Compound  Space group  Case  Functional  Remark  Result  measured
CF₁₂O₂Te₂(10-1) slab  C2/m  -  r²SCAN+rVV10  -  surface energy σ 0.1 J/m2  -
BLiN  Immm  -  r²SCAN+rVV10  -  V/N 9 Å³ per atom  -
HgO₁₄Pb₃Ru₄  R-3m  -  DFT-PBEsol  -  calculated bandgap energy 0.0 eV  -
Zn15Ni13Co2O30(OH)2  Cm  -  r²SCAN+U  -  V/N 9 Å³ per atom  -
TaSi2  Fddd  -  DFT-r2SCAN  -  calculated bandgap energy 0.0 eV  TaSi2 (P6422): band gap = 0 eV (a metal, no gap)
Be₁₈Te₁₈Zr₁₉  Pmm2  -  r²SCAN+rVV10  -  bulk modulus B 56 GPa  -
FO₅SSb  P2₁/c  -  r²SCAN+rVV10  -  formation energy -1.5 eV atom⁻¹  -
Nb₁₅O₃₇  C2  -  DFT-r2SCAN  -  calculated bandgap energy 0.0 eV  -
ordered CdSiSb₀.₅As₁.₅  P222₁  -  DFT-HSE06  -  calculated bandgap energy 1.2 eV  -
SnTe₂₇Zn₂₆  F-43m  -  r²SCAN+rVV10  -  magnetic moment 0.0 Bohr magnetons per atom  -
CoCu₂Fe₃  Pmma  -  DFT-r2SCAN  the magnetic order is undecided  magnetic moment 0.0 Bohr magnetons per atom  -
AuHf  P4/nmm  -  DFT-PBEsol  -  rigidity modulus 69 GPa; Young's modulus (Y) 180 GPa  -
V3(PO4)2  P4332  neutral V vacancy  r²SCAN+U  -  vacancy-induced Δμ_tot 2.23 μ_B  -
Au₂BaS₄Sn  C222₁  -  DFT-r2SCAN  -  magnetic moment 0.0 Bohr magnetons per atom  -
BaBi₂₄Pd₇Rh(01-12) slab  R3  -  r²SCAN+rVV10  -  surface energy σ 0.7 J/m2  -
PbGeO4  Pbcn  -  DFT-HSE06  -  calculated minimum vertical gap between the valence and conduction bands 1.35 eV; calculated band gap including spin-orbit coupling 1.27 eV  -